DFT results

rev-vdW-DF2 run on tungstenite (tungsten disulfide) (P6₃/mmc), two-dimensional (2D) nanosheet, 1 layer finished: conduction band minimum below the vacuum level = 4.0 eV [measured: WS2 (R3m): electron affinity = 3.62 eV (film, 1 layer, inverse photoemission with UPS)]
r2SCAN+D3(BJ) run on trigonal Sn₂SeS₃ (P3̄m1), two-dimensional (2D) nanosheet, 3 layers finished: conduction band minimum below the vacuum level = 5.2 eV
r2SCAN+D3(BJ) run on monoclinic In₂Ga₄SeS₅ (Cm), two-dimensional (2D) nanosheet, 1 layer (remark: doubtful) finished: conduction band minimum below the vacuum level = 3.9 eV
LDA run on orthorhombic Ga₂AlAs₃(010) (Imm2), 6.0 Å film finished: conduction band minimum below the vacuum level = 5.1 eV
HSE06@PBE run on orthorhombic Mg₂ZnO₃(010) (Immm), 8.5 Å film finished: conduction band minimum below the vacuum level = 2.2 eV
r²SCAN run on tetragonal MgTaNbO₆(100) (P4̄2₁m), 7.1 Å film finished: conduction band minimum below the vacuum level = 5.0 eV
GGA-PBEsol run on ZnTe (F-43m), (110) surface, 4.3 Å film finished: conduction band minimum below the vacuum level = 3.0 eV [measured: ZnTe (F-43m): electron affinity = 3.53 eV]
PBEsol+D3(BJ) run on orthorhombic calcium iodide (CaI₂) (Pnnm), (001) surface plane, 11.4 Å film finished: conduction band minimum below the vacuum level = 2.4 eV
r²SCAN run on monoclinic AgAsO₂(001) (C2), 6.3 Å film finished: conduction band minimum below the vacuum level = 2.6 eV
LDA run on trigonal Sr₂H₃I(112̄0) (P3̄m1), 8.5 Å film finished: conduction band minimum below the vacuum level = 1.7 eV
LDA run on rhombohedral GeBiSbTe₄ (R3m), two-dimensional (2D) nanosheet, 2 layers (remark: doubtful) finished: conduction band minimum below the vacuum level = 4.5 eV
GGA-PBEsol run on SrCd2Sb2 (P-3m1), (11-20) surface, 9.4 Å film finished: conduction band minimum below the vacuum level = 3.3 eV
LDA run on α-SnO (P4/nmm), sheet, 2 layers finished: conduction band minimum below the vacuum level = 3.8 eV [measured: SnO (P4/nmm): electron affinity = 3.8 eV (printed film about 4 nm thick, UPS)]
GGA-PBEsol run on hexagonal cadmium selenide(101̄0), 11.2 Å film finished: conduction band minimum below the vacuum level = 4.6 eV [measured: CdSe (wurtzite, P63mc): electron affinity = 4.95 eV (300 K)]
PBE+D3(BJ) run on beta-tin nitride(0001), 8.6 Å film finished: conduction band minimum below the vacuum level = 5.6 eV
HSE06@PBE run on rhombohedral Zn₂SSe(112̄0) (R3m), 7.9 Å film finished: conduction band minimum below the vacuum level = 3.5 eV
PBEsol+D3 run on trigonal In₂SeS (P3̄m1), two-dimensional (2D) nanosheet, 2 layers finished: conduction band minimum below the vacuum level = 4.9 eV
r²SCAN run on PdF2-type magnesium fluoride(001), 9.9 Å film finished: conduction band minimum below the vacuum level = 2.1 eV
MS2 run on α-quartz GeO2 (P3121), (0001) surface, 9.4 Å film finished: conduction band minimum below the vacuum level = 4.9 eV
PBE+D3(BJ) run on monoclinic BiSb₃Te₆ (Cm), two-dimensional (2D) nanosheet, 1 layer finished: conduction band minimum below the vacuum level = 4.2 eV
PBE+D3(BJ) run on trigonal Li₂SnN₂(112̄0) (P3̄m1), 6.5 Å film finished: conduction band minimum below the vacuum level = 3.5 eV
GGA-PBE run on CuPt-ordered In2PAs (R3m), (11-20) surface, 6.4 Å film finished: conduction band minimum below the vacuum level = 4.4 eV
GGA-PBEsol run on Al₅Ga₃Te₄Se₄, neutral Se vacancy (site 2 of 3) in a sheet, 32-atom cell (remark: doubtful) finished: conduction band minimum below the vacuum level = 4.3 eV
rVV10 run on SnBiSbSe4 (R3m), sheet, 2 layers (remark: doubtful) finished: conduction band minimum below the vacuum level = 5.2 eV
HSE06@PBE run on HfZrO4 (I-4m2), (100) surface, 8.0 Å film finished: conduction band minimum below the vacuum level = 2.0 eV
GGA-PBE run on zinc blende SnGe(110), 4.3 Å film, hydrogen-capped finished: conduction band minimum below the vacuum level = 3.5 eV
r2SCAN+rVV10 run on trigonal La₃YO₆(112̄0) (P3m1), 3.8 Å film finished: conduction band minimum below the vacuum level = 1.2 eV
PBE0@PBE run on HfO2 (Pbca), (001) surface, 15.2 Å film finished: conduction band minimum below the vacuum level = 2.5 eV [measured: HfO2 (phase not stated): electron affinity = 2.7 eV]
HSE run on carbon (C), P on a lattice site in a sheet, 1 in 32 finished: conduction band minimum below the vacuum level = 4.0 eV
HSE run on cubic lithium sulfide(110), 6.1 Å film finished: conduction band minimum below the vacuum level = 1.9 eV
PBEsol+D3(BJ) run on ZnSiN2 (P3m1), (11-20) surface, 4.6 Å film finished: conduction band minimum below the vacuum level = 4.5 eV
HSE06@PBE run on RuS2 (Pnnm), (001) surface, 19.8 Å film finished: conduction band minimum below the vacuum level = 4.5 eV